DFT results

trigonal HfO6ScTa in P-31c / PBEsol / mean atomic volume 12 Å^3/atom
monoclinic PdPt5Te12 in C2/m / r2SCAN+D3(BJ) / mean atomic volume 26 Å^3/atom
NbRu2RhAl2 in P4mm / r2SCAN / mean atomic volume 14 Å^3/atom
monoclinic Ag2O4SiZn in Pc, biaxially strained by +0.8% in the (001) plane / r2SCAN / mean atomic volume 13 Å^3/atom; vs lab value: unstrained Ag2O4SiZn (Pc): volume 12.98 Å³/atom (diffraction)
tetragonal AgBaGa3 in I4mm / PBEsol / mean atomic volume 22 Å^3/atom
YSb2 in P4/nmm / r2SCAN / mean atomic volume 28 Å^3/atom
monoclinic Ni3Rh4 in Cm, under 5 GPa / PBEsol / mean atomic volume 12 Å^3/atom
C4H20B4Cl2N2O6 in P-1, +2.4% uniaxial strain along [010] / PET-OMat-S+D3(BJ) (machine-learned potential) / mean atomic volume 10 Å^3/atom
orthorhombic IrY3 in Cmcm, under 2 GPa / PET-MAD-S 1.6 (machine-learned potential) / mean atomic volume 26 Å^3/atom
L10 FePt in P4/mmm / PET-OMat-S (machine-learned potential) (remark: not the ground state) / mean atomic volume 13 Å^3/atom; vs lab value: volume 13.80 Å³/atom (diffraction)
AlB2-type B2Hf, ε_[0001] = +2%, uniaxial / TPSS / mean atomic volume 10 Å^3/atom; vs lab value: unstrained B2Hf (P6/mmm): volume 9.90 Å³/atom (diffraction)
monoclinic Ba2Cu2S5U in C2/m / PBEsol / mean atomic volume 22 Å^3/atom